r²SCAN predicts that VFe<sub>6</sub>Ir (P4/mmm, #123) (remark: doubtful) has a density of states within about 0.2 eV of the Fermi level of 0.426 states/eV per atom, a spin polarisation near the Fermi level of -4.23 % and a largest spin moment on one atom of 2.809 μB. rev-vdW-DF2 predicts that wurtzite gallium antimonide has a calculated band gap of 0.0 eV. As measured, GaSb (P63mc) has a band gap of 0.84 eV (nanostructure, monochromated valence EELS onset).